Computed values

[PBE] cubic BeAlNi2 [Fm-3m]: theoretical band gap = 0.00 eV
[PBEsol on HSE06 bands with spin–orbit coupling] zinc-blende BP [F-43m], +1.6% uniaxial strain along [001]: direction-averaged μe at 300 K = 1688 cm2/V·s, electron mobility along the stress direction at 300 K = 2360 cm2/V·s, average electron mobility perpendicular to the stress at 300 K = 1352 cm2/V·s, Tr(μh)/3 at T = 300 K = 1891 cm2/V·s, hole mobility parallel to the applied stress at 300 K = 2373 cm2/V·s, average hole mobility perpendicular to the stress at 300 K = 1650 cm2/V·s [lab value: BP (F-43m): hole mobility = 500 cm²/(V s) (1e+18 carriers per cm³, 295 K); unstrained BP (zincblende, F-43m): electron mobility = 120 cm²/(V s)]
[rev-vdW-DF2] graphite (C) [P63/mmc], +1.5% biaxial strain in the (0001) plane, other dimensions held: energy difference ΔE with respect to the unstrained lattice = 14.25 meV/atom, average in-plane stress (tensile positive) = 17.41 GPa
[PET-OMAD-S (machine-learned potential)] cubic CdIn2 [Fm-3m]: arithmetic mean of the Voigt and Reuss shear moduli = 4.83 GPa, polycrystalline Young's modulus (Hill) = 13.92 GPa, elastic stiffness c11 = 45.09 GPa, elastic stiffness c12 = 35.95 GPa, elastic stiffness c44 = 5.02 GPa, Poisson's ratio (Voigt–Reuss–Hill average) = 0.441